B3LYP predicts that rock-salt SmS (Fm-3m) (4f electrons in the valence) has a G (polycrystalline average) of 33.5 GPa, an isotropic modulus of elasticity E of 81.2 GPa, an aggregate Poisson's ratio of 0.210, an elastic stiffness c11 of 108 GPa, an elastic stiffness c12 of 15.7 GPa and an elastic stiffness c13 of 15.7 GPa. As measured, SmS (Fm-3m) has a shear modulus of 36.5 GPa (NaCl type, polycrystal), a Young's modulus of 83 GPa (piezoelectric ultrasonic composite oscillator), a Poisson's ratio of 0.208 (NaCl type, polycrystal), a C11 of 127 GPa (cubic) and a C12 of 11 GPa (cubic).
PBE+D3 gives CaCuP2O7 (P21/c, No. 14) a cell volume per atom of 11.8 Å^3/atom. When it is measured, the volume is 11.77 Å³/atom (diffraction).
r2SCANh predicts that γ-CuI (F-43m) has a calculated E_g^dir of 2.45 eV. Measurements on it find a band gap of 3.0 eV.
RPBE predicts that AgAuTe4 (P2/c, No. 13) has a G (polycrystalline average) of 11.8 GPa, an isotropic modulus of elasticity E of 28.6 GPa, an aggregate Poisson's ratio of 0.217, an elastic stiffness c11 of 41.3 GPa, an elastic stiffness c12 of 10.3 GPa and an elastic stiffness c13 of 13.5 GPa.
PBE0 predicts that skutterudite cobalt triantimonide has a compression modulus of 95 GPa. In experiments on CoSb3 (Im-3), the bulk modulus is 90 GPa (skutterudite).
r2SCAN+rVV10 gives α-V2O5 (Pmmn) an E_form of -2.49 eV per atom. As measured, it has a formation enthalpy of -1551 kJ/mol (orthorhombic, 298 K).
rev-vdW-DF2 gives gadolinium monosilicide (Pnma, No. 62) (remark: in its own antiferromagnetic order) a total magnetic moment per atom of 0.00 μB/atom. In experiments on it, the saturation moment per atom is 3.65 μB (single crystal, in a saturating field, 4.2 K, pulsed-field magnetization up to 40 T).
AM05 predicts that La3Si2 (P4/mbm, No. 127) has a cell volume per atom of 26.8 Å^3/atom.
BEEF-vdW gives In2BP3O12 (P63/m, No. 176) a cell volume per atom of 13.1 Å^3/atom. Measurements on In2BP3O12 (P63/m) find a volume of 12.42 Å³/atom (293 K, diffraction).
vdW-DF2 gives CsGdCdSe3 (Cmcm, No. 63) (remark: in its own antiferromagnetic order) a total magnetic moment per atom of 0.00 μB/atom.
rVV10 gives potassium red bronze (KMo3O9) a calculated E_g^dir of 0.66 eV.
revPBE gives uranium tetraboride (P4/mbm, No. 127) a U spin magnetic moment m_s of 1.08 Bohr magnetons.